[DFT (r2SCAN)] FeCoAl2 [P4/mmm] (remark: doubtful: it relaxed to a cell whose proportions differ from the given one's by over 8%; without LO-TO splitting): ω_max(Γ) = 359 cm⁻¹
[SevenNet-l3i5+D3(BJ) (machine-learned potential)] KBe2BO3F2 [R32], C2 before optimization: volume = 11.8 A^3/atom [observed: volume 11.78 Å³/atom (diffraction)]
[DFT (r2SCAN)] V5Ru4Co [P4/mmm], -0.75% biaxial strain in the (001) plane: volume = 13.1 A^3/atom
[hybrid DFT (HSE06)] PbZn4S2Te3 [Cm]: ρ = 5.492 g/cm³, mean nearest-neighbour distance = 2.486 Å, lattice constant a = 14.18 Å, b = 4.293 Å, c-axis lattice parameter = 10.11 Å, β (conventional cell) = 115.9 deg
[DFT (r2SCAN)] CuTi2Te4 [C2/m]: DOS within ~0.2 eV of E_F = 0.724 states/eV per atom, G_H = 27.89 GPa, Hill-averaged Young's modulus = 71.53 GPa, Hill-averaged Poisson ratio = 0.282, polycrystalline longitudinal elastic wave velocity v_l = 3.747 km/s, transverse sound velocity v_t of the polycrystalline aggregate = 2.063 km/s
[DFT (r2SCAN)] Ir2Pb5 [C2/c]: DOS within ~0.4 eV of E_F = 0.501 states/eV per atom, G_H = 20.60 GPa, Hill-averaged Young's modulus = 56.96 GPa, Hill-averaged Poisson ratio = 0.382, polycrystalline longitudinal elastic wave velocity v_l = 2.811 km/s, transverse sound velocity v_t of the polycrystalline aggregate = 1.227 km/s
[DFT (PBEsol)] PtFeCo6 [Cmmm] (remark: without LO-TO splitting): ω_max(Γ) = 276 cm⁻¹
[vdW-DF-cx] Cu: bulk modulus B_0 = 173 GPa [observed: bulk modulus 137 GPa (fcc, 298 K)]
[DFT (r2SCAN)] HfNbO4 [Pc]: formation energy per atom = -3.21 eV atom⁻¹
[RS-DDH] KVCl6 [F-43m], under uniaxial strain of -2% in the [111] direction: calculated energy band gap = 2.72 eV
[DFT (PBEsol)] In2C3N6 [C2/m]: formation energy per atom = 0.12 eV atom⁻¹
[r2SCAN0+SOC] InAlAs2 [P3m1], in the unit cell of GaAlAs2: calculated direct band gap = 2.341 eV
[OFR2] ZnTiF6 [P-31c]: average electron effective mass = 3.79 m0
[DFT (PBEsol)] BeCu2GeS4 [Ama2] (remark: doubtful: it relaxed to a cell whose proportions differ from the given one's by over 8%): absorption edge at α = 10 μm⁻¹ = 1.434 eV, R(589 nm) = 28.96 %, 589 nm refractive index = 3.201, 589 nm extinction coefficient = 0.613, 193 nm refractive index = 2.592, 193 nm extinction coefficient = 1.769
[DFT (r2SCAN)] InAlSe2 [I-42d]: average electron effective mass = 0.36 m0
[DFT (LDA)] NbCoNi2Al4 [P4/mmm] (remark: doubtful: it includes the strain energy of another functional's geometry): formation energy per atom = -0.48 eV atom⁻¹